rhombohedral Hf$_{2}$PSe$_{2}$ (space group R$\bar{3}$m) was studied in rVV10, where its density of states N(E) averaged over approximately E$_{F}$ ± 0.2 eV equals 0.309 states/eV per atom, its G$_{VRH}$ equals 30.54 GPa, its E$_{VRH}$ equals 76.41 GPa, its C$_{11}$ equals 143.7 GPa, its C$_{12}$ equals 36.51 GPa and its C$_{13}$ equals 20.04 GPa. triclinic SiGeN$_{2}$O (space group P1) was studied in HSE06 hybrid DFT (remark: doubtful: it includes the strain energy of another functional's geometry), where its ΔH$_{mix}$ relative to Ge$_{2}$N$_{2}$O (Cc) and Si$_{2}$N$_{2}$O (Cc) equals -0.766 meV/atom. cubic CrMo (space group Fd$\bar{3}$m) (lattice fixed to that of VMo) was studied in HSE06 hybrid DFT, where its calculated electronic band gap equals 0.00 eV. orthorhombic gold diantimonide (space group Pnnm) was studied in HSE06 hybrid DFT, where its E$_{f}$ equals -0.03 eV/atom. Measurements on AuSb2 (Pa-3) find a formation enthalpy of -19.5 kJ/mol (298 K). tetragonal LaRhGa$_{3}$ (space group I4mm) was studied in r2SCAN+rVV10+SOC, where its E$_{f}$ equals -0.77 eV/atom. Within B3LYP, tetragonal Ga$_{4}$AsPSb$_{2}$ (space group I$\bar{4}$) is found to have a mean atomic volume of 26.2 Å³/atom. Within r2SCAN meta-GGA, tetragonal Pt$_{3}$Ni$_{2}$Au (space group P4/mmm) (under 10 GPa pressure) is found to have a density of states N(E) averaged over approximately E$_{F}$ ± 0.2 eV of 0.814 states/eV per atom, a near-E$_{F}$ spin polarization of -57.73 % and a largest atomic spin magnetic moment of 0.981 μ_B. CaAuIn2 (space group Cmcm) was studied in r2SCAN meta-GGA, where its calculated electronic band gap equals 0.00 eV. In the lab, it shows a band gap of 0 eV (metallic, no gap). tetragonal Co$_{4}$NiPtGa$_{6}$ (space group I4/mmm) (under 5 GPa pressure) was studied in HISS, where its mean atomic volume equals 11.6 Å³/atom. Within r2SCAN meta-GGA, CsHS3 (space group P21) is found to have an a of 4.872 Å, a b of 8.367 Å, a c of 7.064 Å, a theoretical density of 2.714 g cm⁻³, an average nearest-neighbor distance ⟨d$_{NN}$⟩ of 2.022 Å and a conventional unit-cell parameter β of 102.1 deg. cubic Ba$_{2}$ZrGeO$_{6}$ (space group Fm$\bar{3}$m) was studied in GGA-PBEsol (remark: without LO-TO splitting), where its ω$_{max}$(Γ) equals 742 cm^-1. Within DFT-LDA, orthorhombic Rb$_{2}$PtS$_{2}$ (space group Immm) (lattice fixed to that of K$_{2}$PtS$_{2}$) is found to have a calculated E$_{g}$^dir of 1.934 eV.